BaTaP2 (space group R-3m); vdW-DF-C09; formation energy -0.89 eV per atom
ordered Ga0.25Sc0.25In0.5N (space group Cm, #8), biaxial ε∥ = -2%, (100) plane; MACE-MPA-0 (machine-learned potential); lowest optical phonon at the zone centre (negative if imaginary) 106.1 cm⁻¹
Ga6PN3Sb2 (space group Cm, #8); hybrid DFT (HSE06); density of states within about 0.4 eV of the Fermi level 0.180 states/eV per atom
Ba2ZrPdO6 (space group Fm-3m, #225); PET-OMAD-S (machine-learned potential) (remark: without LO-TO splitting); highest zone-center phonon frequency 724 cm⁻¹
hexagonal titanium diboride; DFT (r2SCAN); electron-phonon coupling constant λ 0.119; electrons' mean free path at 300 K 37.13 nm
MnFeZn4 (space group P4/mmm); DFT (PBEsol); net magnetic moment 0.80 μB per atom
Mo6PtCu (space group Pm-3); DFT (PBEsol); bulk modulus 274 GPa
ScTlGeBr6 (space group P312, #149), using the ScTlGeCl6 cell parameters; DFT (PBEsol) (remark: without LO-TO splitting); highest zone-center phonon frequency 269 cm⁻¹
ordered Sr0.5Ca0.5Br (space group R-3m, #166), +3% uniaxial deformation along [1-100]; DFT (r2SCAN) (remark: without LO-TO splitting); highest zone-center phonon frequency 148 cm⁻¹
Au2CrO2 (space group P-3m1), -1% biaxial strain in the (0001) plane; HISS; theoretical band gap 0.00 eV
RbHgInF6 (space group P312, #149); r²SCAN+rVV10; volume 19.1 Å³ per atom
ordered Sr0.5Ca0.5O (space group I41/amd, #141), +3% strain along [110], no Poisson relaxation; TASK; theoretical band gap 5.03 eV
Au4SiP (space group R-3m); PET-OMat-S (machine-learned potential); elastic constant C44 20.30 GPa; Poisson's ratio (Hill average) 0.412; longitudinal speed of sound in a polycrystal 3.100 km/s; transverse speed of sound in a polycrystal 1.199 km/s; elastic Debye temperature 152.4 K
HfTi2SiC4 (space group P3m1); DFT (r2SCAN); hole mass (harmonic mean over directions) 1.317 m_e
La3CoAl3Si2 (space group P-62m, #189); DFT (r2SCAN); volume 21.7 Å³ per atom
Ta3NbRh4In2 (space group Amm2), +0.8% biaxial strain in the (010) plane; r²SCAN+rVV10; density of states within about 0.2 eV of the Fermi level 0.697 states/eV per atom
MoSe3 (space group P6322); DFT (r2SCAN); density 5.919 g/cm³; lattice constant a 6.299 Å; lattice constant c 5.435 Å
HfTi4S10 (space group C2/m), +1.6% biaxial strain in the (001) plane; r²SCAN+rVV10; volume 20.4 Å³ per atom
Se2O (space group C2, #5); DD-RSH-CAM; theoretical smallest direct gap 3.122 eV
ordered KMgAs0.5P0.5 (space group P4mm, #99), SL with (m, n) = (1, 1); DFT (PBEsol); static dielectric constant 11.7
TiNbCN (space group P4/mmm, #123); DFT (r2SCAN); elastic constant C13 147.3 GPa; elastic constant C33 623.6 GPa; elastic constant C44 173.5 GPa; Poisson's ratio (Hill average) 0.231; longitudinal speed of sound in a polycrystal 9.232 km/s; transverse speed of sound in a polycrystal 5.463 km/s [expt.: TiNbCN (alloy, Fm-3m): Poisson's ratio 0.22 (sound velocity)]
PbGeSi6 (space group R3m, #160); PET-MAD-S 1.6 (machine-learned potential) (remark: without LO-TO splitting); highest zone-center phonon frequency 477 cm⁻¹
PtNi5 (space group P-6m2, #187), using the CoNi5 cell parameters; WC; density of states within about 0.2 eV of the Fermi level 1.821 states/eV per atom; spin polarisation near the Fermi level -79.91 %; largest spin moment on one atom 0.683 μB
BaPtGa (space group P63/mmc, #194), using the SrPtGa cell parameters; PBEsol+SOC; density of states within about 0.2 eV of the Fermi level 0.638 states/eV per atom